{"formula": "MgAuCuGa intermetallic", "sg": "F-43m", "xc": "BLYP", "volume [Å³/atom]": 17.0}
{"formula": "zinc-blende SiGe", "sg": "F-43m", "case": "+3.6% uniaxial strain along [001]", "xc": "Tersoff (force field)", "volume [Å³/atom]": 21.6}
{"formula": "cadmium zinc sulfide (CdZnS2)", "sg": "R3m", "case": "uniaxial strain ∥ [0001]: -2.4%", "xc": "MACE-MPA-0 (machine-learned potential)", "volume [Å³/atom]": 22.9}
{"formula": "scandium silver telluride (ScAgTe2)", "sg": "P-421m", "xc": "PET-OMat-S (machine-learned potential)", "volume [Å³/atom]": 26.9}
{"formula": "Ta3Nb5Mo4 intermetallic", "sg": "I4/mmm", "xc": "PBEsol", "volume [Å³/atom]": 16.7}
{"formula": "zinc(II) sulfide", "sg": "P6222", "xc": "HSE06+D3(BJ)", "volume [Å³/atom]": 17.3, "expt.": "ZnS (P63mc): volume 19.81 Å³/atom (diffraction)"}
{"formula": "TaTi5C6", "sg": "P-3m1", "xc": "PET-OMat-S (machine-learned potential)", "volume [Å³/atom]": 10.4}
{"formula": "CsPS3", "sg": "Immm", "xc": "MACE-MPA-0+D3(BJ) (machine-learned potential)", "volume [Å³/atom]": 29.5}
{"formula": "Ru5Pt intermetallic", "sg": "P-6m2", "xc": "rev-vdW-DF2", "volume [Å³/atom]": 13.8}
{"formula": "barium hydride nitride", "sg": "R3m", "xc": "LDA", "volume [Å³/atom]": 22.0, "expt.": "Ba2NH (R-3m): volume 23.97 Å³/atom (293 K, diffraction)"}
{"formula": "TiNbGe2As2", "sg": "P4mm", "xc": "PBEsol", "volume [Å³/atom]": 16.4}
{"formula": "magnesium zinc germanide (Mg3Zn5Ge4)", "sg": "P-43m", "xc": "r2SCAN-L", "volume [Å³/atom]": 19.0}
{"formula": "CsNaPH", "sg": "P3m1", "case": "pressurized to 2 GPa", "xc": "r2SCAN", "volume [Å³/atom]": 24.9}
{"formula": "Pb4S2SeTe", "sg": "I-4m2", "case": "pressurized to 1.5 GPa", "xc": "PET-OMAD-S (machine-learned potential)", "volume [Å³/atom]": 27.7}
{"formula": "1T-vanadium(IV) selenide", "case": "uniaxial strain ∥ [0001]: +1%", "xc": "rVV10", "volume [Å³/atom]": 20.9}
{"formula": "bismuth tin oxide (Bi12SnO20)", "sg": "I23", "xc": "HISS", "volume [Å³/atom]": 16.2}
{"formula": "MgLaNi2Zn2 intermetallic", "sg": "P-3m1", "xc": "PBEsol", "volume [Å³/atom]": 17.2}
{"formula": "YMnCoGe2", "sg": "F222", "xc": "HSE06", "remark": "doubtful: the cell isn't fully relaxed", "volume [Å³/atom]": 17.7}
{"formula": "strontium vanadium fluoride (SrVF6)", "sg": "R-3m", "case": "biaxially strained by +1% in the (11-20) plane", "xc": "SevenNet-l3i5+D3(BJ) (machine-learned potential)", "volume [Å³/atom]": 13.2}
{"formula": "sodium rhodium boride (NaRh3B)", "sg": "P6/mmm", "xc": "r2SCAN+SOC", "volume [Å³/atom]": 13.9}
{"formula": "Hf2PdSb3", "sg": "P-4m2", "xc": "LDA", "volume [Å³/atom]": 21.0}
{"formula": "In2Ga2BN5", "sg": "R3m", "xc": "PET-OMat-S (machine-learned potential)", "volume [Å³/atom]": 12.3}
{"formula": "strontium tungsten fluoride (SrWF6)", "sg": "P312", "xc": "SCAN+rVV10", "volume [Å³/atom]": 16.3}
{"formula": "indium sulphide", "sg": "Imm2", "xc": "PBEsol", "volume [Å³/atom]": 25.6, "expt.": "In2S3 (R-3c): volume 21.83 Å³/atom (diffraction)"}